Computed values

| Compound | Symmetry | Case | Functional | Result | measured |
|---|---|---|---|---|---|
| TiNb$_{3}$V$_{7}$Mo | R3m, No. 160 | - | a learned potential, harmonic, on a structure that the potential relaxed and DFT didn't | lowest optical phonon at Γ (negative if imaginary) by a learned potential 110 cm⁻¹; highest phonon at Γ without the LO shift by a learned potential 377 cm⁻¹; lowest phonon among the waves that double the cell (negative if imaginary) by a learned potential 52 cm⁻¹; most imaginary phonon (negative, or 0 if there is none) by a learned potential 0 cm⁻¹; top of the phonon spectrum by a learned potential 377 cm⁻¹; mean phonon frequency by a learned potential 199 cm⁻¹ | - |
| ZrO$_{2}$ | P4$_{2}$/nmc, No. 137 | - | a learned potential, harmonic, on a structure that the potential relaxed and DFT didn't | lowest optical phonon at Γ (negative if imaginary) by a learned potential 147 cm⁻¹; highest phonon at Γ without the LO shift by a learned potential 672 cm⁻¹; lowest phonon among the waves that double the cell (negative if imaginary) by a learned potential 66 cm⁻¹; most imaginary phonon (negative, or 0 if there is none) by a learned potential 0 cm⁻¹; top of the phonon spectrum by a learned potential 887 cm⁻¹; mean phonon frequency by a learned potential 381 cm⁻¹ | highest zone-centre phonon = 648 cm⁻¹ (tetragonal, powder, Raman spectroscopy) |
| Nb3V5O20 | P4 | - | a learned potential, harmonic, on a structure that the potential relaxed and DFT didn't | lowest optical phonon at Γ (negative if imaginary) by a learned potential -162 cm⁻¹; highest phonon at Γ without the LO shift by a learned potential 1031 cm⁻¹; lowest phonon among the waves that double the cell (negative if imaginary) by a learned potential -162 cm⁻¹; most imaginary phonon (negative, or 0 if there is none) by a learned potential -162 cm⁻¹; top of the phonon spectrum by a learned potential 1041 cm⁻¹ | - |
| Ba$_{8}$Hf$_{7}$TiO$_{24}$ | R$\bar{3}$m, No. 166 | - | a learned potential, harmonic, on a structure that the potential relaxed and DFT didn't | lowest optical phonon at Γ (negative if imaginary) by a learned potential 57 cm⁻¹; highest phonon at Γ without the LO shift by a learned potential 839 cm⁻¹; lowest phonon among the waves that double the cell (negative if imaginary) by a learned potential 31 cm⁻¹; most imaginary phonon (negative, or 0 if there is none) by a learned potential 0 cm⁻¹; top of the phonon spectrum by a learned potential 839 cm⁻¹; mean phonon frequency by a learned potential 290 cm⁻¹ | - |
| Ba2Nd7P6 | R-3m | element: Ba | a learned potential, harmonic, on a structure that the potential relaxed and DFT didn't | lowest optical phonon at Γ (negative if imaginary) by a learned potential 19 cm⁻¹; highest phonon at Γ without the LO shift by a learned potential 294 cm⁻¹; lowest phonon among the waves that double the cell (negative if imaginary) by a learned potential 4 cm⁻¹; most imaginary phonon (negative, or 0 if there is none) by a learned potential 0 cm⁻¹; top of the phonon spectrum by a learned potential 295 cm⁻¹; mean phonon frequency by a learned potential 157 cm⁻¹ | - |
| SiO2 | R-3c | - | a learned potential, harmonic, on a structure that the potential relaxed and DFT didn't | lowest optical phonon at Γ (negative if imaginary) by a learned potential 84 cm⁻¹; highest phonon at Γ without the LO shift by a learned potential 1238 cm⁻¹; lowest phonon among the waves that double the cell (negative if imaginary) by a learned potential 80 cm⁻¹; most imaginary phonon (negative, or 0 if there is none) by a learned potential 0 cm⁻¹; top of the phonon spectrum by a learned potential 1286 cm⁻¹; mean phonon frequency by a learned potential 577 cm⁻¹ | SiO2 (P42/mnm): highest zone-centre phonon = 966.2 cm⁻¹ (Raman) |
| LiZn$_{3}$ | R$\bar{3}$c, No. 167 | - | a learned potential, harmonic, on a structure that the potential relaxed and DFT didn't | lowest optical phonon at Γ (negative if imaginary) by a learned potential -74 cm⁻¹; highest phonon at Γ without the LO shift by a learned potential 397 cm⁻¹; lowest phonon among the waves that double the cell (negative if imaginary) by a learned potential -43 cm⁻¹; most imaginary phonon (negative, or 0 if there is none) by a learned potential -74 cm⁻¹; top of the phonon spectrum by a learned potential 404 cm⁻¹ | - |
| TeS$_{2}$O$_{8}$ | C2, No. 5 | - | a learned potential, harmonic, on a structure that the potential relaxed and DFT didn't | lowest optical phonon at Γ (negative if imaginary) by a learned potential 83 cm⁻¹; highest phonon at Γ without the LO shift by a learned potential 1447 cm⁻¹; lowest phonon among the waves that double the cell (negative if imaginary) by a learned potential 31 cm⁻¹; most imaginary phonon (negative, or 0 if there is none) by a learned potential 0 cm⁻¹; top of the phonon spectrum by a learned potential 1471 cm⁻¹; mean phonon frequency by a learned potential 509 cm⁻¹ | - |
| LaGeTaO$_{6}$ | P312, No. 149 | - | a learned potential, harmonic, on a structure that the potential relaxed and DFT didn't | lowest optical phonon at Γ (negative if imaginary) by a learned potential 92 cm⁻¹; highest phonon at Γ without the LO shift by a learned potential 776 cm⁻¹; lowest phonon among the waves that double the cell (negative if imaginary) by a learned potential 9 cm⁻¹; most imaginary phonon (negative, or 0 if there is none) by a learned potential 0 cm⁻¹; top of the phonon spectrum by a learned potential 781 cm⁻¹; mean phonon frequency by a learned potential 372 cm⁻¹ | - |
| LaTaO$_{4}$ | C2/c, No. 15 | - | a learned potential, harmonic, on a structure that the potential relaxed and DFT didn't | lowest optical phonon at Γ (negative if imaginary) by a learned potential 106 cm⁻¹; highest phonon at Γ without the LO shift by a learned potential 812 cm⁻¹; lowest phonon among the waves that double the cell (negative if imaginary) by a learned potential 71 cm⁻¹; most imaginary phonon (negative, or 0 if there is none) by a learned potential 0 cm⁻¹; top of the phonon spectrum by a learned potential 839 cm⁻¹; mean phonon frequency by a learned potential 351 cm⁻¹ | LaTaO4 (P21/c): highest zone-centre phonon = 832 cm⁻¹ (polycrystal, 97.5% dense, infrared reflectivity fit) |
| TaWSiP | Imm2 | - | a learned potential, harmonic, on a structure that the potential relaxed and DFT didn't | lowest optical phonon at Γ (negative if imaginary) by a learned potential 138 cm⁻¹; highest phonon at Γ without the LO shift by a learned potential 421 cm⁻¹; lowest phonon among the waves that double the cell (negative if imaginary) by a learned potential 61 cm⁻¹; most imaginary phonon (negative, or 0 if there is none) by a learned potential 0 cm⁻¹; top of the phonon spectrum by a learned potential 458 cm⁻¹; mean phonon frequency by a learned potential 261 cm⁻¹ | - |
| Li4RhB | Immm | - | a learned potential, harmonic, on a structure that the potential relaxed and DFT didn't | lowest optical phonon at Γ (negative if imaginary) by a learned potential -82 cm⁻¹; highest phonon at Γ without the LO shift by a learned potential 539 cm⁻¹; lowest phonon among the waves that double the cell (negative if imaginary) by a learned potential -141 cm⁻¹; most imaginary phonon (negative, or 0 if there is none) by a learned potential -141 cm⁻¹; top of the phonon spectrum by a learned potential 766 cm⁻¹ | - |
| Nb$_{5}$TcNi$_{2}$B$_{6}$ | Cm, No. 8 | element: Tc | a learned potential, harmonic, on a structure that the potential relaxed and DFT didn't | lowest optical phonon at Γ (negative if imaginary) by a learned potential 136 cm⁻¹; highest phonon at Γ without the LO shift by a learned potential 636 cm⁻¹; lowest phonon among the waves that double the cell (negative if imaginary) by a learned potential 71 cm⁻¹; most imaginary phonon (negative, or 0 if there is none) by a learned potential 0 cm⁻¹; top of the phonon spectrum by a learned potential 646 cm⁻¹; mean phonon frequency by a learned potential 361 cm⁻¹ | - |
| PbLaNiNbO$_{6}$ | P$\bar{1}$, No. 2 | - | a learned potential, harmonic, on a structure that the potential relaxed and DFT didn't | lowest optical phonon at Γ (negative if imaginary) by a learned potential 16 cm⁻¹; highest phonon at Γ without the LO shift by a learned potential 771 cm⁻¹; lowest phonon among the waves that double the cell (negative if imaginary) by a learned potential 22 cm⁻¹; most imaginary phonon (negative, or 0 if there is none) by a learned potential 0 cm⁻¹; top of the phonon spectrum by a learned potential 774 cm⁻¹; mean phonon frequency by a learned potential 302 cm⁻¹ | - |
| Hf$_{4}$NiSi | I422, No. 97 | - | a learned potential, harmonic, on a structure that the potential relaxed and DFT didn't | lowest optical phonon at Γ (negative if imaginary) by a learned potential 70 cm⁻¹; highest phonon at Γ without the LO shift by a learned potential 347 cm⁻¹; lowest phonon among the waves that double the cell (negative if imaginary) by a learned potential 53 cm⁻¹; most imaginary phonon (negative, or 0 if there is none) by a learned potential 0 cm⁻¹; top of the phonon spectrum by a learned potential 347 cm⁻¹; mean phonon frequency by a learned potential 148 cm⁻¹ | - |
| Ba$_{7}$Cd$_{2}$In$_{2}$O$_{7}$ | I4/mmm, No. 139 | - | a learned potential, harmonic, on a structure that the potential relaxed and DFT didn't | lowest optical phonon at Γ (negative if imaginary) by a learned potential -60 cm⁻¹; highest phonon at Γ without the LO shift by a learned potential 407 cm⁻¹; lowest phonon among the waves that double the cell (negative if imaginary) by a learned potential -65 cm⁻¹; most imaginary phonon (negative, or 0 if there is none) by a learned potential -65 cm⁻¹; top of the phonon spectrum by a learned potential 415 cm⁻¹ | - |